Q: What does DFT-LDA give for rhombohedral RbYIn2I6 (R3)?
A: The calculated direct band gap is 2.159 eV.

Task: estimate the GGA-PBEsol result for monoclinic CsNaGe2H6 (Pm).
Answer: G_VRH 4.93 GPa, E_Hill 12.22 GPa, Hill-averaged Poisson ratio 0.240, polycrystalline longitudinal sound velocity 2.281 km/s and polycrystalline transverse sound velocity 1.335 km/s

Q: What does rSCAN give for tetragonal Y4ZnGa3 (P4/mmm) (remark: doubtful: it includes the strain energy of another functional's geometry)?
A: The formation enthalpy is -0.6 eV atom⁻¹.

Task: estimate the r2SCAN meta-GGA result for orthorhombic Hf3ZrV4Sn4 (Amm2).
Answer: DOS within ~0.4 eV of E_F 0.630 states/eV per atom and maximum phonon frequency at Γ (simulation cell) 279.3 1/cm

Task: estimate the r2SCAN+rVV10 result for hexagonal LaPdTe (P-6m2).
Answer: volume 25 A^3/atom

Task: estimate the PBEsol+D4 result for tetragonal In2Al2PAs3 (P-4m2).
Answer: calculated band gap 0.9 eV

Q: What does r2SCAN meta-GGA give for rhombohedral Mg2SeTe (R3m)?
A: The minimum optical phonon frequency ω_min at the Γ point (imaginary modes negative) is 50.13 1/cm, the lattice thermal conductivity (κ_xx + κ_yy + κ_zz)/3 at 300 K is 13.75 W m-1 K-1, the κ_L (⊥ c, 300 K) is 14.83 W m-1 K-1, the c-axis lattice thermal conductivity at 300 K is 11.58 W m-1 K-1 and the mean phonon thermal conductivity κ_ph at 300 K, excluding phonon-isotope scattering is 14.61 W m-1 K-1.

Task: estimate the r2SCAN meta-GGA result for tetragonal LaFe2Ge2 (I4/mmm).
Answer: volume 17 A^3/atom

Task: estimate the GGA-PBEsol result for double perovskite Ba2CdWO6 (Fm-3m) (remark: without LO-TO splitting).
Answer: highest Γ-point phonon frequency 839 1/cm
When it is measured, the highest zone-centre phonon is 845 cm⁻¹ (powder, Raman).

Task: estimate the SevenNet-l3i5 (machine-learned potential) result for cubic La3AlC (Pm-3m).
Answer: volume 28 A^3/atom

Task: estimate the HSE12 result for triclinic Lu3AgO6 (P-1).
Answer: Θ_D (elastic) 407.1 K

Q: What does r2SCAN meta-GGA give for orthorhombic Cr2InB2 (Cmmm)?
A: The DOS within ~0.4 eV of E_F is 0.707 states/eV per atom and the maximum phonon frequency at Γ (simulation cell) is 898.9 1/cm.